Simulation summary

vdW-DF-C09 run on tetragonal barium tetrafluorostannate, indium incorporated on the tin sublattice (In(Sn)), 1 out of 4 finished: calculated largest gap near EF = 1.701 eV, calculated E_LUMO − E_HOMO = 0.554 eV
optB88-vdW run on cubic barium zirconate [No. 221] finished: calculated largest gap near EF = 3.195 eV, calculated E_LUMO − E_HOMO = 3.195 eV; vs observed: band gap 5.0 eV (perovskite, powder, optical spectroscopy)
HSE06@PBE run on ordered Mg0.5Zn0.5O [No. 156] finished: calculated largest gap near EF = 3.208 eV, calculated E_LUMO − E_HOMO = 3.208 eV; vs observed: Mg0.5Zn0.5O (alloy): band gap 4.5 eV (film, metastable solid solution)
HSE06 run on InGaS2, sheet finished: calculated largest gap near EF = 2.809 eV, calculated E_LUMO − E_HOMO = 2.809 eV
PBE run on ordered ZnS0.5Te0.5 [No. 160] finished: calculated largest gap near EF = 0.286 eV, calculated E_LUMO − E_HOMO = 0.286 eV; vs observed: ZnS0.5Te0.5 (alloy): band gap 2.36 eV
RPBE run on 4H-silicon carbide finished: calculated largest gap near EF = 2.524 eV, calculated E_LUMO − E_HOMO = 2.524 eV; vs observed: band gap 3.26 eV (4H polytype)
HSE06 run on ordered AlAs0.5Sb0.5 [No. 156] finished: calculated largest gap near EF = 1.025 eV, calculated E_LUMO − E_HOMO = 1.025 eV
r2SCAN+rVV10 run on ordered Al0.5Ga0.5H3 [No. 74], neutral hydrogen-site vacancy (V(H)) (next to 2 Ga), simulation box of 32 atoms finished: calculated largest gap near EF = 0.440 eV, calculated E_LUMO − E_HOMO = 0.000 eV